Computed values

* SrAl2Te4 in P4/nbm, -3% biaxial strain in the (110) plane, other dimensions held: r²SCAN mean NN distance 2.728 Å, minimum first-shell coordination distance d_min of Sr 3.435 Å, longest Sr–neighbour distance in the first coordination sphere 3.487 Å
* monoclinic In3AlSb2As2 in C2, No. 5, under an applied pressure of 0.5 GPa: optB86b-vdW (remark: doubtful: the gap is so narrow that the bands may be crossed or inverted) computed lowest direct bandgap 0.042 eV
* orthorhombic W6MoRh in Cmmm, No. 65: HISS computed energy band gap 0.0 eV
* rhombohedral MgPb4S5 in R3m, No. 160: r²SCAN+rVV10 hole effective mass mh* harmonically averaged over directions 0.935 m₀
* tetragonal La5Ag in P4/mmm, No. 123: optB88-vdW bulk elastic modulus 32 GPa
* monoclinic sodium triniobate in C2/c, No. 15: r²SCAN+D3(BJ) computed energy band gap 3.4 eV
* tetragonal ZrTaTi2Ge2 in P4mm, No. 99: GGA-PBEsol (remark: without LO-TO splitting) ω_max(Γ) 356 cm^-1
* tetragonal Bi2Se2Te in I4/mmm, No. 139: SG4 volume 29 Å³/atom; vs measured: Bi2Se2Te (R-3m): volume 29.43 Å³/atom (diffraction)